According to HSE06@PBE, N8 Sn3 Zr3 (space group R$\bar{3}$m) has a calculated electronic band gap of 3.03 eV.
At the HSE06@PBE level, Ga1 O2 Rb1 (space group Fd$\bar{3}$m) (ε$_{biax}$ = +2% in the (001) plane, all other strains zero) shows a calculated electronic band gap of 4.01 eV.
At the PBE level, Mo1 N1 W1 (space group R3m) (in the unit cell of TaMoN) shows a calculated electronic band gap of 0.00 eV.
At the GLLB-SC level, S3 Se1 Zr2 (space group P3m1) shows a calculated electronic band gap of 1.18 eV.
According to LDA, Al2 Lu1 O6 Y1 (space group P4/mmm) (in the unit cell of LaYAl$_2$O$_6$) has a calculated electronic band gap of 2.84 eV.
According to PBE+D3(BJ), vacancy-ordered double perovskite Cs2SnBr6 (space group Fm-3m) has a calculated electronic band gap of 1.19 eV.
According to HSE06, Mo1 Te4 W1 (space group P$\bar{6}$m2) (1 GPa) has a calculated electronic band gap of 1.01 eV.
According to PBE0@PBE, a 2D sheet of As1 Bi3 S1 Se1 Te4 (in the unit cell of Bi$_3$SbSeSTe$_4$) has a calculated electronic band gap of 1.72 eV.
At the PBE level, As1 Cd2 Cl1 (space group R3m) (ε$_{biax}$ = +2.4% in the (0001) plane, all other strains zero) shows a calculated electronic band gap of 0.00 eV.
According to revPBE+D3, As1 Ga2 P1 (space group Cm) ([001] axis strained uniaxially by +1%) has a calculated electronic band gap of 1.19 eV. As measured, unstrained GaP0.5As0.5 (alloy, F-43m) has a band gap of 2.05 eV.
According to LDA, Ca1 O6 Pb1 Ti1 Zr1 (space group Amm2) has a calculated electronic band gap of 2.52 eV.
At the GFN1-xTB (tight binding) level, Mo2 S3 Se1 (space group P3m1) (remark: doubtful: it relaxed to a cell whose proportions differ from the given one's by over 8%) shows a calculated electronic band gap of 0.75 eV. Experiment gives Mo2 S3 Se1 (alloy, P63/mmc) an optical gap of 1.79 eV (1 layer, photoluminescence).
At the GW (G0W0 from PBE) level, Li5TaO5 (space group C2/m) (+1.6% uniaxial strain along [100]) shows a calculated electronic band gap of 5.72 eV.
At the PBE0 level, rutile SnO2 (space group P42/mnm) shows a calculated electronic band gap of 3.08 eV. In experiments on SnO2 (P42/mnm), the band gap is 3.6 eV (n-type).
According to PBEsol, PbSi2N4 (space group Cc) has a calculated electronic band gap of 0.74 eV.
At the HSE06@PBE level, In3 S1 Se1 Te1 (space group Cm) shows a calculated electronic band gap of 1.11 eV.